First-principles data

Calculations on WCoP (Pnma) (compare: mixture) with RPBE against the same mixture yield a RPBE formation energy with respect to the mixture of competing phases of -10 meV/atom.

With hybrid DFT (HSE06), we obtain for TlMgCl3 (Pnma) a calculated minimum direct energy gap of 4.21 eV.

With DFT (r2SCAN), we obtain for Ba3Ti2O7 (Fmm2) a cell volume per atom of 14.4 Å³ per atom.

With DFT (r2SCAN), we obtain for Li2(IO3)2(O2) (P1) (remark: the magnetic order is undecided) a site magnetic moment (max.) of 0.57 Bohr magnetons, a volume magnetization μ_0M of 0.13 T and an energy by which FM order is favored over the best competing order of 0.0 meV per magnetic atom.

Calculations on MnNiAs (Pnma) (double counting: fixed, kelvin: 600) with PBEsol+DMFT at 600 K with a fixed double counting yield a proportion of states on the magnetic ions at the poorer edge of the DMFT band gap, defined as 0 if the gap is absent or set by a broad band of 0.0 %.

With r2SCAN+U, we obtain for MnO2 (R-3m) a calculated minimum direct energy gap of 2.44 eV. When MnO2 (P42/mnm) is measured, the band gap is 0.26 eV (powder).

Calculations on Li6SbAs (I41/amd) with r2SCANh yield a magnetic moment of 0.00 μ_B/atom.

Calculations on Sc9Cl11 (Amm2) with DFT (r2SCAN) yield a density ρ of 2.43 g/cm3, an energy above the convex hull of competing phases of 33 meV/atom, an E_coh of 4.35 eV per atom and a DOS at E_F of 0.26 per eV per atom.

Calculations on TlTaSe3 (Pnma) with hybrid DFT (HSE06) yield a calculated minimum direct energy gap of 0.65 eV.

With DFT (r2SCAN), we obtain for Hf6CuAu (Pm-3) a density ρ of 13.98 g/cm3, an energy above the convex hull of competing phases of 127 meV/atom, an E_coh of 5.79 eV per atom and a DOS at E_F of 0.94 per eV per atom.

With DFT (r2SCAN), we obtain for Ta2CN (P4/mmm) a density ρ of 14.83 g/cm3, an E_coh of 7.92 eV per atom and a DOS at E_F of 0.363 per eV per atom.

With r2SCAN+rVV10, we obtain for CsYCuSe3 (Cmcm) (remark: the magnetic order is undecided) a site magnetic moment (max.) of 0.19 Bohr magnetons, a volume magnetization μ_0M of 0.00 T, an abs(P(E_F)) of 0.0 % and an energy by which FM order is favored over the best competing order of -2 meV per magnetic atom.

With DFT (r2SCAN), we obtain for GdCd3 (P6_3/mmc) an incompressibility of 61 GPa.

With DFT (r2SCAN), we obtain for SrCoO3 (P4/mbm) a magnetic moment of 0.62 μ_B/atom. Experiment gives SrCoO3 (Pm-3m) a net moment of 0.5 μB/atom (on a bulk sample).

With r2SCAN+rVV10, we obtain for NaAuS (Cmcm) a density ρ of 6.25 g/cm3, an energy above the convex hull of competing phases of 31 meV/atom and an E_coh of 3.39 eV per atom.

With DFT (r2SCAN), we obtain for Sb7AsO12 (R3m) a magnetic moment of 0.00 μ_B/atom.

With DFT (r2SCAN), we obtain for SnRu2O2Cl4 (C2/m) a formation energy from the elements of -0.83 eV per atom.

Calculations on V2SIBr (P2/m) (transition: Néel) with r2SCAN+rVV10 fit to orders, Monte Carlo yield an antiferromagnetic ordering temperature T_N by total-energy mapping of 523 K.

With r2SCAN+rVV10, we obtain for SnBr2 (P-3m1) a magnetic moment of 0.00 μ_B/atom.

With r2SCAN+rVV10, we obtain for orthorhombic PdSe2 a formation energy from the elements of -0.31 eV per atom.

Calculations on double perovskite Ca2NiWO6 with DFT-PBE yield a formation energy from the elements of -2.32 eV per atom.

With DFT (r2SCAN), we obtain for Ba2TaO3N (Cmcm) a r2SCAN electronic dielectric constant of 5.32.

With r2SCAN+rVV10, we obtain for SrFeSi (P4/nmm) a calculated energy band gap of 0.00 eV.

With r2SCAN+rVV10, we obtain for TlAgAsTe2 (P2_1/c) an incompressibility of 27 GPa.

With DFT (r2SCAN), we obtain for Ti3VC2Sb2 (P3m1) a formation energy from the elements of -0.68 eV per atom.

Calculations on Zr3Ir5B2 (P4/mbm) with DFT-PBE yield a magnetic moment of 0.00 μ_B/atom.

Calculations on FeCoIr2 (P4/mmm) with r2SCAN+rVV10 yield a formation energy from the elements of -0.05 eV per atom.

With r2SCAN+rVV10, we obtain for KSnP (P-3m1) a magnetic moment of 0.00 μ_B/atom.

With hybrid DFT (HSE06), we obtain for BaSmCuS3 (Cmcm) a cell volume per atom of 24.0 Å³ per atom.

Calculations on millerite (NiS) with DFT (r2SCAN) yield a spin polarisation of the current along its most favourable direction of 0.0 %, a largest altermagnetic splitting between spin-up and spin-down bands of 0.00 eV and a mean altermagnetic band splitting of 0.000 eV.

With DFT (r2SCAN), we obtain for CrSiP2N6 (C2/c) a density ρ of 3.96 g/cm3, an energy above the convex hull of competing phases of 90 meV/atom and an E_coh of 4.97 eV per atom.

Calculations on VOsP (Pnma) (spin-unpolarized) with DFT (r2SCAN) yield a density ρ of 11.45 g/cm3, an E_coh of 5.94 eV per atom and a DOS at E_F of 0.493 per eV per atom.